First-principles data

Q: What does DFT (PBEsol) give for tetragonal Au4GdLi2 (I4/mmm)?
A: The net magnetic moment μ is 1.0 μB per atom.

Q: What does r²SCAN+U give for Rb2NaMnF6 (I4/mmm)?
A: The ΔEf is -3.0 eV per atom.

Q: What does DFT (PBEsol) give for tetragonal Be2ZnN2 (I4/mmm)?
A: The theoretical bandgap is 1.9 eV.

Task: estimate the r2SCAN meta-GGA result for V3Pt (Pm-3m) (no spin).
Answer: ΔEf -0.3 eV per atom

Q: What does r2SCAN meta-GGA give for hexagonal GaPt4Y (P6/mmm)?
A: The mean atomic volume is 18 Å3/atom.

Q: What does r²SCAN+rVV10 give for tetragonal CoLiSe (P4/nmm)?
A: The mean atomic volume is 15 Å3/atom.

Task: estimate the r2SCAN meta-GGA result for hexagonal Rh3Ni3ScB3 (P6_3mc).
Answer: theoretical bandgap 0.0 eV

Task: estimate the r2SCAN meta-GGA result for orthorhombic Al5Pt6Y3 (Immm).
Answer: net magnetic moment μ 0.0 μB per atom

Task: estimate the r²SCAN+rVV10 result for monoclinic AgGdCaS3 (C2/m).
Answer: mean atomic volume 22 Å3/atom

Task: estimate the r2SCAN meta-GGA result for cubic CaLiN (F-43m).
Answer: net magnetic moment μ 0.0 μB per atom

Task: estimate the r2SCAN meta-GGA result for monoclinic SnPt2Na2Si (P2_1).
Answer: net magnetic moment μ 0.0 μB per atom

Q: What does r2SCAN meta-GGA give for monoclinic OsLaBa2O6 (C2/m)?
A: The theoretical Eg (direct) is 1.15 eV.

Q: What does DFT (PBE) give for monoclinic Sn6Pt6Nb5 (Cm)?
A: The mean atomic volume is 22 Å3/atom.

Q: What does r2SCAN meta-GGA give for monoclinic CaSrSi2N4 (Pc)?
A: The theoretical bandgap is 3.7 eV.

Q: What does DFT (PBE) give for tetragonal MoFe2O6 (I4_122)?
A: The ρ is 1.43 g/cc, the decomposition energy ΔEd (compound minus competing phases) is 72 meV per atom and the atomisation energy per atom is 5.38 eV per atom.

Q: What does r2SCAN meta-GGA give for tetragonal Cu4RbS4 (I4/m)?
A: The ΔEf is -0.5 eV per atom.

Task: estimate the r2SCAN meta-GGA result for orthorhombic Sc2Si2B (Cmcm).
Answer: ρ 3.45 g/cc, decomposition energy ΔEd (compound minus competing phases) 130 meV per atom, atomisation energy per atom 5.38 eV per atom and DOS at EF 0.46 per eV per atom

Task: estimate the r2SCAN meta-GGA result for tetragonal Li2RbSbS4 (I-42m).
Answer: ΔEf -1.0 eV per atom

Task: estimate the HSE06 hybrid DFT result for tetragonal CuHfGeO (P4/nmm) (NSP calculation).
Answer: theoretical bandgap 0.0 eV

Task: estimate the r2SCAN meta-GGA result for orthorhombic CuRbO2 (Cmcm).
Answer: mean atomic volume 19 Å3/atom
Measurements on it find a volume of 19.50 Å³/atom (diffraction).

Task: estimate the r²SCAN+U result for monoclinic cobalt pyrovanadate (C2/c).
Answer: ρ 3.73 g/cc

Task: estimate the DFT (PBE) result for monoclinic Cr2BPS6 (P2_1/m).
Answer: mean atomic volume 21 Å3/atom

Q: What does r²SCAN+rVV10 give for cubic Fr2BeOsC6N6 (Fm-3m)?
A: The K0 is 74 GPa.

Q: What does r2SCAN meta-GGA give for trigonal CoLiCs2Cl6 (P-3m1)?
A: The ρ is 3.40 g/cc, the decomposition energy ΔEd (compound minus competing phases) is -17 meV per atom and the atomisation energy per atom is 3.28 eV per atom.

Task: estimate the r2SCAN meta-GGA result for orthorhombic TlK5P2S (Imm2).
Answer: theoretical bandgap 1.7 eV

Q: What does r2SCAN meta-GGA give for high-temperature hexagonal cesium trichlorocuprate(II)?
A: The ρ is 3.77 g/cc, the decomposition energy ΔEd (compound minus competing phases) is 39 meV per atom, the atomisation energy per atom is 3.07 eV per atom and the DOS at EF is 0.72 per eV per atom.

Q: What does r2SCAN meta-GGA give for orthorhombic CoMo2B2 (Immm)?
A: The ΔEf is -0.5 eV per atom.

Task: estimate the r2SCAN meta-GGA result for tetragonal NiMg4SiH4 (P-42m).
Answer: mean atomic volume 13 Å3/atom

Q: What does r²SCAN+rVV10 give for Co(OH)2 (C2/m) (remark: the magnetic order is undecided)?
A: The site magnetic moment (max.) is 2.57 Bohr magnetons and the magnetic polarization J is 0.39 T.

Q: What does r2SCAN meta-GGA give for orthorhombic PbCa2S3 (Immm)?
A: The ΔEf is -1.8 eV per atom.

Task: estimate the r2SCAN meta-GGA result for NaAg(NO2)2 (C2/m).
Answer: net magnetic moment μ 0.0 μB per atom

Task: estimate the r²SCAN+rVV10 result for monoclinic rhenium(V) chloride (C2/c).
Answer: ρ 4.21 g/cc, decomposition energy ΔEd (compound minus competing phases) 25 meV per atom and atomisation energy per atom 3.26 eV per atom
Experiment gives ReCl5 (P21/c) a density of 3.98 g/cm³.